Simulation summary

Co2Si (cobalt silicide) (Fm-3m, cubic) by GGA-PBE → net magnetization 0.18 Bohr magnetons per atom
intermetallic BaCuBi (P63/mmc, hexagonal) by r²SCAN+rVV10 → net magnetization 0.00 Bohr magnetons per atom
Cs3Pd6S8 (Amm2) by r²SCAN → density 4.46 g/cc, decomposition energy (negative if stable) 47 meV/atom, E_coh per atom 3.71 eV per atom, Fermi-level density of states 0.67 per eV per atom
Y(BH4)3 (P-43m, cubic) by r²SCAN+rVV10 → E_f -0.27 eV per atom
ReB (rhenium boride) (Pmma, orthorhombic) by GGA-PBE → density 15.18 g/cc, decomposition energy (negative if stable) 345 meV/atom, E_coh per atom 7.04 eV per atom, Fermi-level density of states 0.46 per eV per atom
YFe5PS3 (Pm, monoclinic) by r²SCAN (remark: the magnetic order is undecided) → maximum local magnetic moment 2.96 Bohr magnetons, J_s 0.00 T, absolute value of the spin polarization at E_F 0.0 %, min(E_non-FM) − E_FM -2.2 meV per magnetic atom
CsCuMn2S3 (Fmmm) by GGA-PBE → atomic volume 24.6 Å3/atom
EuLu2O4 (europium lutetium oxide) (Pnma, orthorhombic) by r²SCAN (remark: the magnetic order is undecided) → net magnetization 0.00 Bohr magnetons per atom [experiment: saturation moment per atom 1 μB (powder, in a saturating field, 1.8 K, SQUID magnetization to 5 T)]